Simulation summary

| Compound | Symmetry | Functional | est. first 4f-to-5d transition energy of Ce(III) in absorption [eV] |
|---|---|---|---|
| BaSi(PO4)2 | C2/m, No. 12 | r2SCAN+U ΔSCF, scaled to measurement | 4.07 |
| BaSnO2 | C2/c | PBEsol ΔSCF, scaled to measurement | 3.10 |